Simulation summary

vdW-DF-cx run on WSSe (R3m, rhombohedral) finished: volume = 18.8 Å³/atom
PBEsol run on ordered Cd0.5Zn0.5O (P3m1, trigonal), 5 GPa finished: volume = 13.3 Å³/atom
LDA run on hexagonal GST-225 finished: volume = 28.1 Å³/atom
SevenNet-0 (machine-learned potential) run on CsCl-type MgSc finished: volume = 23.3 Å³/atom
MACE-MPA-0 (machine-learned potential) run on ordered MgGe0.5Sn0.5O3 (Cc, monoclinic), biaxially strained by +1% in the (100) plane finished: volume = 13.4 Å³/atom
PET-OMat-S (machine-learned potential) run on ordered In0.5Ga0.5AlO3 (Cm, monoclinic), uniaxial strain ε = +1.5% along [001] (remark: doubtful: it relaxed to a cell whose proportions differ from the given one's by over 8%) finished: volume = 10.9 Å³/atom
PET-OMAD-S (machine-learned potential) run on WS3 (tungsten trisulphide) (Cmce, orthorhombic) finished: volume = 23.9 Å³/atom
PBEsol run on Li2FeTe2 (P-4m2, tetragonal), biaxially strained by +1% in the (001) plane (remark: not the ground state) finished: volume = 24.7 Å³/atom
PBE run on ordered NbAs0.25P0.75 (C2, monoclinic), biaxially strained by +2.25% in the (010) plane finished: volume = 16.9 Å³/atom
PBEsol run on cubic tungstic oxide, biaxially strained by +0.8% in the (111) plane finished: volume = 13.9 Å³/atom; vs experiment: unstrained WO3 (P21/c): volume = 13.24 Å³/atom (diffraction)
PBE run on AlN (aluminum nitride) (P63/mmc, hexagonal), initial structure: NiAs type finished: volume = 8.6 Å³/atom; vs experiment: AlN (P63mc): volume = 10.43 Å³/atom (diffraction)
PBEsol run on TiPdAgIn (F-43m, cubic) finished: volume = 16.7 Å³/atom